DFT results

ZrI$_2$Cl in Amm2, orthorhombic, S on the I site (site 2 of 3), 1 out of 16 by LDA (remark: doubtful) => calculated widest gap near the Fermi level 0.227 eV
wurtzite-stannite Cu$_2$CdSnS$_4$, Zn on the Cd site, 1 out of 4 by PBEsol (remark: doubtful: the result may have an error that comes from the set-up or the analysis) => calculated widest gap near the Fermi level 0.589 eV; vs experiment: undoped Cu2CdSnS4 (I-42m): band gap = 1.37 eV
RuAgF$_6$ in P-31c, trigonal, O on the F site, x_O = 8.33% by PBEsol => calculated widest gap near the Fermi level 1.613 eV, calculated gap between filled and empty levels 0.134 eV
Y$_6$ScGaN$_8$ in P2/m, monoclinic, neutral missing Y atom (site 3 of 4), 32-atom supercell by HSE06 (remark: doubtful: the moment doesn't fit the electron count, so bands are partly filled on this k-mesh) => calculated widest gap near the Fermi level 1.049 eV, calculated gap between filled and empty levels 0.000 eV, net spin moment of the cell 2.003 μB, largest spin moment on one atom 0.382 μB
In$_2$Ga$_4$P$_3$As$_3$ in P1, triclinic, neutral As antisite on the In site (next to 2 As and 2 P), 24-atom supercell by HSE06 => calculated widest gap near the Fermi level 0.341 eV, calculated gap between filled and empty levels 0.341 eV
CdGa$_2$O$_4$ in P-42m, tetragonal, neutral missing Cd atom, 28-atom supercell by PBEsol => calculated widest gap near the Fermi level 1.242 eV, calculated gap between filled and empty levels 0.383 eV; vs experiment: undoped CdGa2O4 (Fd-3m): band gap = 3.5 eV (powder, diffuse reflectance)
Mg2Cd2Zn4AsTe7 in Cm, middle pair by HSE06 => calculated widest gap near the Fermi level 1.863 eV, calculated gap between filled and empty levels 0.000 eV
Ge$_2$Si$_{13}$C in Cm, monoclinic, As on the Si site (site 13 of 13), 1 out of 39 by HSE06 => calculated widest gap near the Fermi level 0.404 eV, calculated gap between filled and empty levels 0.000 eV
NaGaGeO$_4$ in I-4, tetragonal by HSE06 => calculated widest gap near the Fermi level 5.202 eV, calculated gap between filled and empty levels 5.202 eV
BeCd$_3$Te$_4$ in P-43m, cubic by LDA => calculated widest gap near the Fermi level 0.980 eV, calculated gap between filled and empty levels 0.980 eV
CaMn$_2$As$_2$ in P-3m1, trigonal, Bi on the As site, 1 out of 12 by HISS => calculated widest gap near the Fermi level 1.286 eV, calculated gap between filled and empty levels 1.286 eV, net spin moment of the cell 0.000 μB, largest spin moment on one atom 4.583 μB
KLaS$_2$ in R-3m, rhombohedral, Bi on the La site, 1 out of 7 by HSE06 => calculated widest gap near the Fermi level 3.479 eV, calculated gap between filled and empty levels 3.479 eV; vs experiment: KLaS2 (R-3m): optical gap = 3.82 eV (at room temperature, from the photoluminescence excitation spectrum, on a lightly Eu-doped single crystal)
YScAl2N4 in C2/m by DSH => calculated widest gap near the Fermi level 2.254 eV, calculated gap between filled and empty levels 2.254 eV
Cd$_3$HgZn$_2$S$_6$ in P3m1, trigonal, Ga on the Cd site (site 1 of 3), 1 out of 12 by LDA => calculated widest gap near the Fermi level 0.297 eV, calculated gap between filled and empty levels 0.000 eV
In3Al3PAs5 in R3, Si substituting for Al (site 3 of 3), 1 in 6 by r2SCAN => calculated widest gap near the Fermi level 0.942 eV, calculated gap between filled and empty levels 0.000 eV
ordered Sc$_{0.5}$Al$_{0.5}$N in Pm, monoclinic, Ga on the Al site (site 3 of 4), 1 out of 8 by PBEsol => calculated widest gap near the Fermi level 3.062 eV, calculated gap between filled and empty levels 3.062 eV
CdZn$_3$Si$_2$O$_8$ in Imm2, orthorhombic by B1WC => calculated widest gap near the Fermi level 3.160 eV, calculated gap between filled and empty levels 3.160 eV
Na$_2$H$_4$NiSe$_2$O$_{10}$ in P-1, triclinic by r2SCAN => calculated widest gap near the Fermi level 3.031 eV, calculated gap between filled and empty levels 3.031 eV
AlB$_2$P$_2$As in Cmc2$_1$, orthorhombic by HSE06+SOC => calculated widest gap near the Fermi level 1.006 eV, calculated gap between filled and empty levels 1.006 eV
In$_2$Al$_6$AsSb$_7$ in P3m1, trigonal, Pb on the In site (next to 3 As and 1 Sb), 1 out of 6 by HSE06 (remark: doubtful: the moment doesn't fit the electron count, so bands are partly filled on this k-mesh) => calculated widest gap near the Fermi level 0.536 eV, calculated gap between filled and empty levels 0.000 eV, net spin moment of the cell 0.500 μB, largest spin moment on one atom 0.058 μB
AlVO4 in Pnc2, neutral Al-on-V antisite, 24-atom cell by DD-RSH-CAM => calculated widest gap near the Fermi level 2.860 eV, calculated gap between filled and empty levels 2.860 eV, net spin moment of the cell 2 μB, largest spin moment on one atom 0.706 μB
MgScTaO$_5$ in Amm2, orthorhombic by DD-PBE0 => calculated widest gap near the Fermi level 6.319 eV, calculated gap between filled and empty levels 6.319 eV
CsTlBr4 in P212121, Se substituting for Br (site 1 of 4), 6.25% Se by HSE06 (remark: doubtful: a missing or small moment may come from starting with too little spin, or none) => calculated widest gap near the Fermi level 0.845 eV, calculated gap between filled and empty levels 0.000 eV, net spin moment of the cell 0.000 μB, largest spin moment on one atom 0.000 μB
Te$_4$O$_9$ in R-3, rhombohedral, Nb on the Te site (6-fold site), 1 out of 8 by DD-r2SCANH (remark: doubtful: a missing or small moment may come from starting with too little spin, or none) => calculated widest gap near the Fermi level 3.654 eV, calculated gap between filled and empty levels 0.000 eV, net spin moment of the cell 0.000 μB, largest spin moment on one atom 0.000 μB